{"formula": "Mg3Zn2O5", "sg": "R-3m, No. 166", "case": "biaxially strained by -1.6% in the (0001) plane", "xc": "GAM", "energy relative to the unstrained cell [meV/atom]": 6.202, "mean in-plane stress, positive in tension [GPa]": -5.798}
{"formula": "NiSi", "sg": "Pmmn", "xc": "PBEsol", "lattice constant a [Å]": 2.965, "lattice constant b [Å]": 3.263, "lattice constant c [Å]": 4.673, "density [g/cm³]": 6.376, "mean distance to the nearest neighbour [Å]": 2.333, "lab value": "a = 3.027 Å (powder XRD, on the paper's own axes); NiSi (Pnma): density = 5.93 g/cm³"}
{"formula": "θ-Al2O3", "case": "biaxially strained by -1% in the (001) plane", "xc": "HSE06", "theoretical smallest direct gap [eV]": 7.043, "lab value": "unstrained Al2O3 (hR10, R-3c): band gap = 8.7 eV (ceramic, >99% purity)"}
{"formula": "Co4Ni3Pt3Cu2", "sg": "I4/mmm, No. 139", "xc": "WC", "density of states within about 0.4 eV of the Fermi level [states/eV per atom]": 1.028, "spin polarisation near the Fermi level [%]": -53.09, "largest spin moment on one atom [μB]": 1.827}
{"formula": "Ni2Ge", "sg": "P63/mmc, No. 194", "case": "biaxially strained by -2% in the (0001) plane", "xc": "HSE06", "remark": "without LO-TO splitting", "highest zone-center phonon frequency [cm-1]": 332}
{"formula": "AlSb", "sg": "Pa-3, No. 205", "xc": "r2SCAN", "density [g/cm³]": 4.575, "mean distance to the nearest neighbour [Å]": 2.636, "lattice constant a [Å]": 7.559, "mean distance from Sb to its 4 nearest neighbours [Å]": 2.703, "lab value": "AlSb (zincblende, F-43m): density = 4.25 g/cm³"}
{"formula": "LaPtSb", "sg": "P63mc", "xc": "r2SCAN", "density of states within about 0.2 eV of the Fermi level [states/eV per atom]": 0.265, "Drude plasma energy (mean over directions) [eV]": 1.813, "Drude plasma energy (in the basal plane) [eV]": 2.061, "Drude plasma energy (along c) [eV]": 1.169, "resistivity times mean free path, ρλ (mean over directions) [10⁻¹⁶ Ω m²]": 65.08, "resistivity times mean free path, ρλ (in the basal plane) [10⁻¹⁶ Ω m²]": 53.30}
{"formula": "CsAgCdTe2", "sg": "I-4m2, No. 119", "xc": "PBEsol", "formation energy [eV/atom]": -0.58}
{"formula": "ZnCd5S2Te4", "sg": "P3m1, No. 156", "xc": "PET-MAD-S 1.6 (machine-learned potential)", "formation energy [eV/atom]": -0.63}
{"formula": "Pb2Ge2PAs3", "sg": "C2, No. 5", "case": "lattice parameters set to Cd2Ge2PAs3 values", "xc": "PBEsol", "lowest optical phonon at the zone centre (negative if imaginary) [cm⁻¹]": 27.98}
{"formula": "VMo3Ga2C2", "sg": "P3m1", "xc": "PBEsol", "elastic constant C33 [GPa]": 320.3, "elastic constant C44 [GPa]": 146.7, "Poisson's ratio (Hill average)": 0.266, "longitudinal speed of sound in a polycrystal [km/s]": 6.465, "transverse speed of sound in a polycrystal [km/s]": 3.649, "elastic Debye temperature [K]": 518.9}
{"formula": "MgCd5Se4Te2", "sg": "P3m1", "xc": "PET-OMat-S (machine-learned potential)", "volume [Å³/atom]": 31.5}
{"formula": "Ba3Zn3SbAs2H3", "sg": "R3, No. 146", "xc": "PBEsol", "volume [Å³/atom]": 20.7}
{"formula": "MoIr", "sg": "P4/mmm, No. 123", "case": "lattice parameters set to VIr values", "xc": "SCAN", "density of states within about 0.2 eV of the Fermi level [states/eV per atom]": 0.371, "mean Fermi velocity [10⁵ m/s]": 8.983}
{"formula": "Sr2Ag2AsPO8", "sg": "Amm2, No. 38", "case": "[010] axis strained uniaxially by -2%", "xc": "r2SCAN", "longest distance from Ag to its first shell of neighbours [Å]": 2.546, "mean transverse strain [%]": 0.618}
{"formula": "CSbO3", "sg": "R-3m, No. 166", "xc": "r2SCAN+D3(BJ)-ATM", "remark": "doubtful", "hole mass (harmonic mean over directions) [m_e]": 1.009}